Computed values

crystal & space group & case & method & result & experiment \\
\hline
CI2Y2 & #166 & - & r2SCAN+rVV10 & formation energy -1.2 eV per atom & - \\
BaCu2S2 & #139 & - & HSE06 & calculated least direct gap 1.49 eV; density 5.64 g/cm³; energy above competing phases 16 meV/atom & BaCu2S2 (α, Pnma): band gap 2.3 eV \\
Cs2SrMn4As4 & I4/mmm & - & r2SCAN+rVV10 & formation energy -0.8 eV per atom & - \\
LaNaO6Tc2 & #31 & kelvin: 600 & PBEsol+DMFT on the frontier bands at 600 K, paramagnetic & gap of the paramagnet by DMFT on the frontier bands 1.5 eV; lasting local moment by DMFT on the frontier bands 2.9 μB; instantaneous local moment along one axis by DMFT on the frontier bands 2.9 μB & - \\
HfO2S2Zr & #160 & - & GW (G0W0 from r2SCAN) & calculated band gap 2.1 eV & - \\
monoclinic double perovskite NbO6ScSr2 & - & - & r2SCAN & density 5.19 g/cm³; cohesive energy 6.53 eV/atom & - \\
Na2S & P42/mmc & - & r2SCAN & magnetic moment 0.0 μB per atom & - \\
Al3Co3CuFe & #166 & - & r2SCAN & volume 12 Å³ per atom & - \\
cesium hydride & #63 & - & r2SCAN & formation energy -0.2 eV per atom & CsH (rock-salt, Fm-3m): formation enthalpy -54.2 kJ/mol (298 K) \\
Ni4PtSb3Sr & #38 & - & r2SCAN & magnetic moment 0.0 μB per atom & - \\
Ni3Co3S8 & R-3m & - & PBEsol+DMFT at 600 K with a fixed double counting, paramagnetic & paramagnet's gap by DMFT 0.0 eV; mass enhancement by DMFT 1.4; electronic heat capacity coefficient γ by DMFT, per formula unit 23.9 mJ/(mol K²); largest instantaneous local moment along one axis by DMFT 1.62 μB; paramagnet's largest lasting local moment along one axis by DMFT 0.4 μB & - \\
Ge3O9TiTl2 & #176 & - & r2SCANh & magnetic moment 0.0 μB per atom & - \\
Ba2O6UV & #225 & - & r2SCAN & volume 15 Å³ per atom & - \\
FeSb2Sc6 & #189 & - & PBE & volume 22 Å³ per atom & volume 21.81 Å³/atom (diffraction) \\
INb & #176 & - & r2SCAN+rVV10 & volume 31 Å³ per atom & - \\
F5LiMn & #59 & - & r2SCAN+rVV10 & volume 12 Å³ per atom & - \\
BaNi3V2O8(OH)2 & R-3m & - & r2SCAN+U+rVV10 & density 4.66 g/cm³; energy above competing phases -20 meV/atom & - \\
F2Na2NiO4S & #12 & - & r2SCAN & magnetic moment 0.0 μB per atom & - \\
Ba2BiNbO6 & R-3 & - & PBE & magnetic moment 0.0 μB per atom & - \\
KMgVO4 & Cc & - & HSE06 & calculated least direct gap 5.51 eV & - \\
CoMnNa2O4 & #74 & - & r2SCAN & formation energy -1.7 eV per atom & - \\
Al2Se4Sr & #97 & - & HSEsol & calculated least direct gap 4.07 eV; density 4.17 g/cm³; energy above competing phases 17 meV/atom & - \\
AgBi3S5 & P63/mcm & - & r2SCAN+D4 & calculated band gap 0.4 eV & AgBi3S5 (C2/m): band gap 0.6 eV (polycrystal, 295 K, diffuse reflectance absorption edge) \\
BeCN2 & #131 & - & HSE06 & volume 9 Å³ per atom & - \\